First-principles data

Q: What does HSE06 give for tetragonal In2AgAsSe2 (space group I-4m2)?
A: The calculated min. direct gap is 0.54 eV and the calculated E_gap with SO coupling is 0.45 eV.

Task: estimate the r²SCAN result for double perovskite MoCaSr2O6.
Answer: volume per atom 13.8 Å³ per atom
In the lab, MoCaSr2O6 (P21/c) shows a volume of 13.79 Å³/atom (diffraction).

Task: estimate the r²SCAN result for TbTiGe (space group I4/mmm) (no spin).
Answer: ρ 7.32 g/cm³ and DOS at the Fermi level 1.416 per eV per atom

Task: estimate the r²SCAN result for corundum-type diiridium trioxide.
Answer: volume per atom 11.0 Å³ per atom

Q: What does r²SCAN give for the (110) surface of cubic IrFe7 (space group Im-3m)?
A: The E_surf is 2.51 J/m^2.

Q: What does r²SCAN+rVV10 give for the (010) surface of orthorhombic Th3CaN4 (space group Cmmm)?
A: The E_surf is 1.18 J/m^2.

Task: estimate the r²SCAN result for the (01-12) surface of Th2Mn2Co15 (space group R-3m).
Answer: E_surf 2.09 J/m^2

Q: What does the RPA on a reaction (on r²SCAN's orbitals, with some energies from r²SCAN+rVV10) give for Zr3TaSe8 (space group R-3m) (remark: from its rivals)?
A: The RPA average voltage vs. Li down to 0.05 V is 1.18 V.

Q: What does r²SCAN give for Hf2NbIn (space group Fm-3m)?
A: The ρ is 11.42 g/cm³, the energy relative to the most stable decomposition products is 93 meV/atom, the crystal binding energy relative to isolated atoms is 5.48 eV atom⁻¹ and the DOS at the Fermi level is 0.76 per eV per atom.

Task: estimate the r²SCAN+rVV10 result for orthorhombic Ru3Y2Ge5 (space group Ibam).
Answer: volume per atom 17.4 Å³ per atom

Task: estimate the HSE06 fit to orders, Monte Carlo result for tetragonal FeLaSrO4 (space group I4mm) (remark: classical, and 405 K with the quantum factor).
Answer: Néel temperature from HSE06 energy mapping 290 K
When FeLaSrO4 (K2NiF4 type, I4/mmm) is measured, the Néel temperature is 380 K.

Task: estimate the r²SCAN result for the (21-30) surface of hexagonal Cu9Mn3La2As7 (space group P-6).
Answer: E_surf 0.98 J/m^2

Task: estimate the r²SCAN result for the (321) surface of cubic GaIrTi6 (space group Pm-3).
Answer: electron work function 3.60 eV

Q: What does r²SCAN give for hexagonal YSrNaH6 (space group P-6)?
A: The volume per atom is 12.4 Å³ per atom.

Task: estimate the r²SCAN result for triclinic AlSrSi5O2N7 (space group P1).
Answer: calculated VBM–CBM gap 3.97 eV

Q: What does r²SCAN give for cubic BeFe2Si (space group Fm-3m) (NSP calculation)?
A: The formation energy is -0.13 eV atom⁻¹.